Compound & Space group & System & Functional & Result & experiment \\
\hline
iron vanadium molybdenum oxide FeVMoO$_7$ & Cc, No. 9 & - & DFT (PBE) & mean atomic volume 29.0 Å³ per atom & FeVMoO7 (P-1): volume = 14.30 Å³/atom (153 K, diffraction) \\
orthorhombic MnP & Pnma, No. 62 & - & r2SCAN meta-GGA & FM stabilisation energy with both spin configurations on a common structure -44.1 meV per magnetic atom; Δ(E_↑↓ − E_↑↑) per 1% increase in cell volume -6.20 meV per magnetic atom; excess volume ΔV/V of the FM configuration over the antiparallel configuration -3.30 %; moment magnitude with parallel spin alignment relative to that with antiparallel alignment 0.84 & - \\
LiInO2 & I41/amd & - & PBE0 & computed lowest direct bandgap 4.86 eV; mass per unit volume 5.85 g/cm3; energy relative to competing phases -36 meV/atom & - \\
monoclinic CoGe & C2/m & - & r2SCAN meta-GGA & shear modulus 95.7 GPa; elastic modulus 241 GPa & - \\
calcium tungsten oxide Ca$_3$WO$_6$ & R$\bar{3}$, No. 148 & element: Ca & r2SCAN+U & average Ca binding energy at interstitial sites 1.18 eV atom⁻¹; mean calcium intercalation potential 0.59 V; relative volume change on filling with calcium 10.9 %; E$_{hull}$ of the Ca-filled phase (that phase excluded from the hull) 162 meV/atom & - \\
La3MnPO3Te & P4/nmm & - & HSE06 hybrid DFT & formation enthalpy -2.72 eV atom⁻¹ & - \\
tapiolite-(Mn) (MnTa$_2$O$_6$) & - & - & DFT (PBE) & mass per unit volume 7.89 g/cm3; energy relative to competing phases -16 meV/atom; cohesive energy of the solid 6.86 eV atom⁻¹ & MnTa2O6 (manganotantalite, Pbcn): density = 8.003 g/cm³ (given as specific gravity) \\
CsCuUTe3 & Cmcm & - & r2SCAN+rVV10 & mean atomic volume 34.7 Å³ per atom & - \\
tin molybdenum sulfide SnMo$_3$S$_3$ & P6$_3$/m, No. 176 & - & r2SCAN+rVV10 & formation enthalpy -0.47 eV atom⁻¹ & - \\
calcium mercury tungsten oxide Ca$_2$HgWO$_6$ & P2$_1$/c, No. 14 & - & r2SCAN+rVV10 & magnetic moment per atom 0.00 μB per atom & - \\
gallium oxide Ga$_8$O$_{11}$ & P2$_1$/m, No. 11 & - & r2SCAN meta-GGA & computed lowest direct bandgap 2.88 eV & - \\
zinc beryllium gallium telluride ZnBeGa$_2$Te$_5$ & P1, No. 1 & non-spin-polarized & r2SCAN meta-GGA & mean atomic volume 29.0 Å³ per atom & - \\
lithium silver iodide Li$_3$AgI$_4$ & Pmn2$_1$, No. 31 & - & r2SCAN+rVV10 & formation enthalpy -1.08 eV atom⁻¹ & - \\
BeNiF5 & P4/n & - & r2SCAN meta-GGA & computed lowest direct bandgap 0.75 eV & - \\
BaSrZr$_2$O$_3$N$_2$ & P4/nmm, No. 129 & - & r2SCAN meta-GGA & formation enthalpy -2.69 eV atom⁻¹ & - \\
CaBiF7 & P21212 & - & r2SCAN meta-GGA & reaction energy for F$_2$ evolution 1.68 eV per molecule; first-stage gravimetric F$_2$ release capacity 9.9 % & - \\
CuAl$_2$PN$_4$ & I$\bar{4}$2m, No. 121 & - & HSEsol & mean atomic volume 9.8 Å³ per atom & - \\
K2Tl2Ni3Cl10 & C2/m & - & r2SCAN+U & maximum magnetic moment on an individual atom 1.66 μ_B; volume magnetization μ$_{0M}$ 0.00 T; ferromagnetic stabilization energy relative to the lowest competing magnetic order -35 meV per magnetic atom & - \\
Cs$_3$Bi$_2$Br$_9$ perovskite & - & - & DFT (PBE) & computed lowest direct bandgap 2.61 eV & optical gap = 2.58 eV (layered vacancy-ordered triple perovskite, powder, 300 K, diffuse reflectance) \\
Zr-Co compound ZrCo$_5$ & P6/mmm, No. 191 & - & DFT (PBE) & mass per unit volume 8.24 g/cm3; energy relative to competing phases 63 meV/atom; cohesive energy of the solid 5.34 eV atom⁻¹; DOS at the Fermi level 1.41 per eV per atom & - \\
rock-salt LiCl & Fm-3m & - & DFT (PBE) & formation enthalpy -1.85 eV atom⁻¹ & formation enthalpy = -408.7 kJ/mol (298.15 K) \\
calcium molybdenum oxide Ca$_2$MoO$_4$ & C2/m, No. 12 & - & r2SCAN meta-GGA & mean atomic volume 14.6 Å³ per atom & - \\
Ruddlesden–Popper Li$_2$SrNb$_2$O$_7$ & I4/mmm, No. 139 & - & r2SCAN meta-GGA & mass per unit volume 4.70 g/cm3; energy relative to competing phases 11 meV/atom; cohesive energy of the solid 6.06 eV atom⁻¹ & - \\
cesium titanium chloride CsTi$_2$Cl$_7$ & P2/c, No. 13 & - & r2SCAN meta-GGA & mass per unit volume 2.95 g/cm3; energy relative to competing phases -15 meV/atom; cohesive energy of the solid 3.96 eV atom⁻¹ & - \\
Na2FeP & P4/nmm & - & r2SCAN meta-GGA & shear modulus 18 GPa; elastic modulus 43 GPa & - \\
Eu-Mg-Pd compound EuMg$_2$Pd & Cmcm, No. 63 & - & r2SCAN meta-GGA & K$_0$ 45 GPa & - \\
lanthanum zinc nickel oxide La$_2$ZnNiO$_5$ & Ima2, No. 46 & element: Ni & PBEsol+U+V (U and V by linear response) & highest PBEsol+U+V on-site magnetic moment 1.64 μ_B & - \\
barium strontium copper oxide BaSrCu$_4$O$_4$ & I$\bar{4}$m2, No. 119 & - & r2SCAN meta-GGA & computed band gap E$_g$ 1.91 eV & - \\
rubidium lutetium hafnium oxide RbLuHfO$_4$ & C2/m, No. 12 & - & r2SCAN meta-GGA & formation enthalpy -3.35 eV atom⁻¹ & - \\
barium zinc bismuth phosphide BaZn$_2$BiP & Pnma, No. 62 & - & r2SCAN meta-GGA & mass per unit volume 6.66 g/cm3; energy relative to competing phases 13 meV/atom; cohesive energy of the solid 2.79 eV atom⁻¹ & - \\
Cs3As5O9 & P31m & - & HSE06 hybrid DFT & computed band gap E$_g$ 4.45 eV & - \\
thallium chromium oxide Tl$_4$Cr$_8$O$_{25}$ & Cm, No. 8 & - & r2SCAN+U & formation enthalpy -1.58 eV atom⁻¹ & - \\